Task: estimate the r²SCAN result for Na₁₂Au₂CuAgO₈ (Amm2).
Answer: E_form -1.19 eV atom⁻¹

Q: What does r²SCAN give for CsSnI₂Br (Imma) (ordered, space group C2/m)?
A: The E_form is -1.28 eV atom⁻¹.

Task: estimate the MACE-MPA-0 (machine-learned potential) result for Au₂GeP₂ (Cmcm).
Answer: E_form -0.02 eV atom⁻¹

Q: What does LDA give for Pb₄S₃Te (Cm) (remark: doubtful)?
A: The E_form is -0.43 eV atom⁻¹.

Q: What does rVV10 give for a 2D sheet of ferrous chloride?
A: The E_form is -0.83 eV atom⁻¹.

Q: What does LDA give for half-Heusler TiPtGe (F-43m)?
A: The E_form is -0.87 eV atom⁻¹.

Q: What does LDA give for SnSiO₄ (Cmmm)?
A: The E_form is -2.48 eV atom⁻¹.

Task: estimate the PBE result for ScMn₄Ni₅Sn₅ (R3m).
Answer: E_form -0.17 eV atom⁻¹

Task: estimate the PBEsol result for post-perovskite gallium oxide.
Answer: E_form -1.68 eV atom⁻¹
Measurements on Ga2O3 (C2/m) find a formation enthalpy of -1089 kJ/mol, or -2.258 eV/atom (298 K, Kubaschewski thermochemical tables).

Q: What does PBE give for Sb₄OSe₄Te (Cm) (remark: doubtful: it includes the strain energy of another functional's geometry)?
A: The E_form is -0.30 eV atom⁻¹.

Q: What does PBEsol give for CoZnO₂ (Cm)?
A: The E_form is -1.05 eV atom⁻¹.

Q: What does PET-OMAD-S+D3(BJ) (machine-learned potential) give for InGa3Se4 (P3m1)?
A: The E_form is -0.48 eV atom⁻¹.

Task: estimate the PET-OMat-S (machine-learned potential) result for PtPdNiSi6 (Imm2).
Answer: E_form -0.32 eV atom⁻¹

Q: What does MACE-MPA-0 (machine-learned potential) give for Cd₂In₂O₅ (P3̄m1) (remark: doubtful: it includes the strain energy of another functional's geometry)?
A: The E_form is -1.37 eV atom⁻¹.

Task: estimate the r²SCAN result for TaWMo₂Se₈ (P6̄m2) (remark: doubtful: it includes the strain energy of another functional's geometry).
Answer: E_form -0.73 eV atom⁻¹

Task: estimate the PBE+D3(BJ) result for NaBCl₄ (Cmcm).
Answer: E_form -1.38 eV atom⁻¹

Q: What does LDA give for YSc2Al3N6 (Cm) (remark: doubtful: it includes the strain energy of another functional's geometry)?
A: The E_form is -1.82 eV atom⁻¹.

Task: estimate the PBEsol result for HZO (I4₁md).
Answer: E_form -3.55 eV atom⁻¹

Q: What does r2SCAN+rVV10 give for Pb₂BiNbO₆ (Pmm2)?
A: The E_form is -1.86 eV atom⁻¹.

Task: estimate the PBE result for CuIn₄AuSn₄ (C2).
Answer: E_form -0.04 eV atom⁻¹

Task: estimate the LDA result for SnGeO₂ (P4mm).
Answer: E_form -1.31 eV atom⁻¹

Task: estimate the LDA result for NaGaS₂ (P6̄m2).
Answer: E_form -0.36 eV atom⁻¹

Q: What does PBE+D3(BJ) give for CaB₂I₈ (P3̄m1)?
A: The E_form is -0.58 eV atom⁻¹.

Q: What does WC give for Ca₃BaS (Pm3̄m) (remark: doubtful: it includes the strain energy of another functional's geometry)?
A: The E_form is -0.66 eV atom⁻¹.

Q: What does optB88-vdW give for AuBiCl₄ (C2/m)?
A: The E_form is -0.75 eV atom⁻¹.

Q: What does PBE give for Li4GeSiS6 (Cm)?
A: The E_form is -0.99 eV atom⁻¹.

Task: estimate the PBE+D3(BJ) result for MoSSe (P3m1).
Answer: E_form -0.83 eV atom⁻¹

Q: What does r²SCAN give for Pb2ZrSnO6 (R3m)?
A: The E_form is -2.20 eV atom⁻¹.

Task: estimate the LAK result for Sc₂Ge₂Te₅ (P3̄m1) (remark: doubtful: it includes the strain energy of another functional's geometry).
Answer: E_form -0.60 eV atom⁻¹

Q: What does r²SCAN give for LaBiAl₂O₆ (P4/nbm)?
A: The E_form is -2.98 eV atom⁻¹.

Task: estimate the PBE+D3(BJ) result for HfSSe (P3m1).
Answer: E_form -1.50 eV atom⁻¹

Q: What does PBE give for niobium dioxide (I4/mmm) (remark: doubtful: it includes the strain energy of another functional's geometry)?
A: The E_form is -2.46 eV atom⁻¹.
When NbO2 (I41/a) is measured, the formation enthalpy is -812 kJ/mol, or -2.81 eV/atom (298 K).